Computed values

## CuCa2H6 [Fm-3m, #225]
r²SCAN results
formation energy per atom: -0.35 eV per atom

## MgCuCsS2 [I-4m2, #119]
r2SCAN+rVV10 results
average volume per atom: 23.1 Å³ per atom

## SrSb [Fm-3m, #225]
LDA results
formation energy per atom: -0.71 eV per atom

## CaSr2TeO6 [P2_1/c, #14]
HSE06 results
theoretical bandgap energy: 5.39 eV
measured: band gap = 3.75 eV (monoclinic double perovskite, ceramic, UV-vis diffuse reflectance)

## bismuth tantalate (BiTaO4) [C2/c, #15]
r2SCAN+rVV10 results
average volume per atom: 13.7 Å³ per atom
measured: BiTaO4 (Pnna): volume = 13.72 Å³/atom (diffraction)

## AlAuHf [Pnma, #62], element: Au
r2SCAN, harmonic results
RMS displacement of Au along one axis at 298 K (r2SCAN): 0.077 Å

## Sn2ZnBeSb4 [I-4, #82]
HSE06 results
theoretical bandgap energy: 0.69 eV

## SrNaSb [P-62m, #189]
PBE results
D_calc: 3.98 g cm⁻³
E_compound − E_competing phases: -77 meV/atom
cohesive energy (E_coh): 2.64 eV per atom